{"formula": "CdMgSe₄Zn₂", "sg": "#160", "case": "at the lattice parameters of MgCdZn₂S₄", "xc": "r2SCAN meta-GGA", "remark": "without LO-TO splitting", "highest optical phonon frequency at Γ [cm-1]": 376}
{"formula": "Hg4S3Te", "sg": "Amm2", "xc": "DFT-LDA", "remark": "without LO-TO splitting", "highest optical phonon frequency at Γ [cm-1]": 274}
{"formula": "AlInPd₂Ti₂Zn₂", "sg": "#115", "xc": "DFT (PBEsol)", "remark": "without LO-TO splitting", "highest optical phonon frequency at Γ [cm-1]": 296}
{"formula": "GaN₄Sc₂Y", "sg": "#65", "case": "biaxial ε∥ = -0.8%, (001) plane", "xc": "PET-OMat-S (machine-learned potential)", "remark": "without LO-TO splitting", "highest optical phonon frequency at Γ [cm-1]": 611}
{"formula": "CdMg₂Te₃", "sg": "#36", "xc": "PET-MAD-S 1.6+D3(BJ) (machine-learned potential)", "remark": "without LO-TO splitting", "highest optical phonon frequency at Γ [cm-1]": 274}
{"formula": "CoIr3Sb4Se4", "sg": "R3", "xc": "HSE06 hybrid DFT", "remark": "without LO-TO splitting", "highest optical phonon frequency at Γ [cm-1]": 271}
{"formula": "MgNi₂Ta", "sg": "#123", "xc": "DFT (PBEsol)", "remark": "without LO-TO splitting", "highest optical phonon frequency at Γ [cm-1]": 274}
{"formula": "GePbS₆Se₂Zr₂", "sg": "#8", "case": "at 1.5 GPa", "xc": "r2SCAN+D3(BJ)", "remark": "without LO-TO splitting", "highest optical phonon frequency at Γ [cm-1]": 533}
{"formula": "GeW", "sg": "#198", "case": "uniaxially strained by -3% along [111]", "xc": "r2SCAN meta-GGA", "remark": "without LO-TO splitting", "highest optical phonon frequency at Γ [cm-1]": 312}
{"formula": "2H delafossite AgAlO₂", "xc": "DFT (PBEsol)", "remark": "without LO-TO splitting", "highest optical phonon frequency at Γ [cm-1]": 782, "expt.": "AgAlO2 (3-layer polytype, R-3m): highest zone-centre phonon 711 cm⁻¹ (powder, Raman)"}
{"formula": "Pb3SnSe3Te", "sg": "R3m", "case": "-3% biaxial strain in the (0001) plane", "xc": "DFT (PBEsol)", "remark": "without LO-TO splitting", "highest optical phonon frequency at Γ [cm-1]": 157}
{"formula": "N₃RuW₂", "sg": "#8", "xc": "SevenNet-0 (machine-learned potential)", "remark": "without LO-TO splitting", "highest optical phonon frequency at Γ [cm-1]": 561}